At the DFT (PBEsol) level, neutral antisite aluminum on the phosphorus sublattice (next to 1 Al and 3 Ga) in ordered Ga0.75Al0.25P0.75As0.25 in P3m1 (32-atom cell) shows a calculated largest energy gap near the Fermi level of 0.245 eV and a calculated occupied-unoccupied gap of 0.000 eV.
According to DFT (PBEsol), a cadmium atom occupying a gallium lattice site in Ga2AlN3 in Immm (1 in 10) has a calculated largest energy gap near the Fermi level of 1.253 eV and a calculated occupied-unoccupied gap of 0.000 eV. When Ga2AlN3 (alloy, P63mc) is measured, the band gap is 4.09 eV (film, photoluminescence peak).